Within PET-OMat-S (machine-learned potential), Y4N2S2Se [C2/m, no. 12] (remark: without LO-TO splitting) is found to have a highest phonon wavenumber at q = 0 (without LO–TO splitting) of 634 cm^-1.
Al3Ga2P3As2 [Imm2, no. 44] (under 2 GPa) was studied in r2SCAN, where its unit cell dimension a equals 3.894 Å, its unit-cell edge length b equals 19.47 Å, its unit cell dimension c equals 5.505 Å, its theoretical density equals 3.686 g/cm3, its average nearest-neighbor distance equals 2.366 Å and its shortest bond length from Al to its first coordination sphere equals 2.357 Å.
Experimentally, unstrained GaN (wurtzite, P63mc) has a band gap of 3.5 eV. GaN [R3m] (+1.6% biaxial strain in the (0001) plane) was studied in TASK, where its calculated energy band gap equals 2.62 eV.
Ti2ZrN3 [P4/mmm, no. 123] was studied in PBEsol, where its atomic volume equals 10.3 Å³ per atom.
Experimentally, unstrained ZnTe (zinc blende, F-43m) has a highest zone-centre phonon of 177 cm⁻¹ (single crystal, 300 K, off-resonance Raman). ZnTe [P6422] (+2.25% shear strain between [0001] and [1-100]) was studied in PBEsol (remark: without LO-TO splitting), where its highest phonon wavenumber at q = 0 (without LO–TO splitting) equals 202 cm^-1.
Within HSE06, Fe2CaBa3O9 [P-3m1, no. 164] is found to have an atomic volume of 13.1 Å³ per atom.
Within PBEsol, Fe2GdSi2 [I4/mmm, no. 139] is found to have a theoretical density of 7.379 g/cm3, an average nearest-neighbor distance of 2.409 Å, a unit cell dimension a of 3.928 Å, a unit cell dimension c of 9.485 Å and an average nearest-neighbor distance at the 18-coordinate Gd site of 3.112 Å.
Within PBEsol, Sr2BiSbO6 [R-3] is found to have a calculated energy band gap of 2.25 eV.
Within r2SCAN, ZrSi2O6 [C2/m, no. 12] (remark: doubtful) is found to have a harmonic average of the effective mass of holes over crystal directions of 1.441 m_0.
Mg2Pb2SnS5 [R3m] (at 2 GPa) was studied in SOGGA, where its atomic volume equals 21.2 Å³ per atom.
Within PET-OMat-S (machine-learned potential), In2AlGa2Sb5 [R3m, no. 160] is found to have an atomic volume of 32.6 Å³ per atom.
Ga5N4Sb [R3m, no. 160] was studied in PBEsol (remark: doubtful), where its density of states within about 0.2 eV of the Fermi energy equals 0.136 states/eV per atom.
Fe4TiSc [F-43m, no. 216] was studied in HSE06 (remark: doubtful), where its net magnetization equals 1.21 μ_B/atom.
Ba2Y2O5 [C2/m] was studied in HSE06, where its calculated direct gap E_g,dir equals 4.550 eV.
Within PBEsol, Ga3CuMg2 [Pmm2, no. 25] is found to have a calculated energy band gap of 0.00 eV.
Within r2SCAN, Mo2LaSi2C [P4/mmm, no. 123] (+1.6% uniaxial strain parallel to [110]) is found to have a unit cell dimension a of 4.256 Å, a unit cell dimension c of 5.467 Å, a theoretical density of 6.691 g/cm3, an average nearest-neighbor distance of 2.343 Å, a shortest bond length from La to its first coordination sphere of 2.733 Å and a distance from La to its farthest first-shell neighbor of 2.733 Å.